First-principles data

With HSE, we obtain for Ga₂SeTe₂ (Cc, no. 9) a calculated bandgap of 1.12 eV. Measurements on Ga2SeTe2 (defect zincblende, vacancies without long-range order, F-43m) find a band gap of 1.27 eV (optical transmission and reflectance). Calculations on TaTe₂ (C2/m, no. 12) with HSE yield a calculated bandgap of 0.22 eV. With r²SCAN, we obtain for Ag₃CaGa₂ (Cmmm, no. 65) a calculated bandgap of 0.00 eV. Calculations on NiAuF (Cmc21) with HSE yield a calculated bandgap of 0.00 eV.